Computed values

When Li6VSbO8 (P2) is calculated with HSE06 hybrid DFT, the volume is 9.0 Å3/atom.
We ran r2SCAN meta-GGA on Ga₂Al₂As₃Bi (Cm) and found that its volume is 25.1 Å3/atom.
When Mg4ZnCd3Te8 (C2) is calculated with HSE06 hybrid DFT, the volume is 33.7 Å3/atom.
When Mg₂Ge₂Se₂STe₃ (Cm) is calculated with MACE-MPA-0 (machine-learned potential), the volume is 26.6 Å3/atom.
We ran SCAN+rVV10 on SrInGeH (P3m1) and found that its volume is 21.4 Å3/atom.
We ran PET-MAD-S 1.6 (machine-learned potential) on Pd₆Sc₃Lu₂Y (Immm) and found that its volume is 19.2 Å3/atom.
In the lab, Au2Nb (P6/mmm) shows a volume of 16.89 Å³/atom (diffraction). When Au₂Nb (Cmcm) is calculated with r2SCAN meta-GGA, the volume is 17.4 Å3/atom.
When WV₃ (Immm) is calculated with DFT (PBEsol) (remark: doubtful: it relaxed to a cell whose proportions differ from the given one's by over 8%), the volume is 13.6 Å3/atom.
When Cd₅SSeTe₃ (R3m) is calculated with DFT (PBEsol), the volume is 31.0 Å3/atom.
We ran r2SCAN+D3(BJ) on RhLiRb₂H₆ (P3̄m1) and found that its volume is 14.5 Å3/atom.
We ran GAM on Ni₂YbAsP (Fmm2) and found that its volume is 14.5 Å3/atom.
Experimentally, AgHgSI (Pmma) has a volume of 29.06 Å³/atom (diffraction). We ran AM05 on AgHgSI (Pmma) and found that its volume is 28.9 Å3/atom.